DFT results

Q: What does PBEsol give for FeMn₂CSn (P4/mmm, no. 123)?
A: The magnetic moment is 0.72 μB per atom.

In experiments on unstrained YCuTe2 (low-temperature trigonal, P-3m1), the band gap is 0.6 eV (ceramic).
Q: What does PBE0 give for YCuTe₂ (P3m1, no. 156) (-1.2% equibiaxial strain in (101̄0))?
A: The computed band gap is 1.65 eV.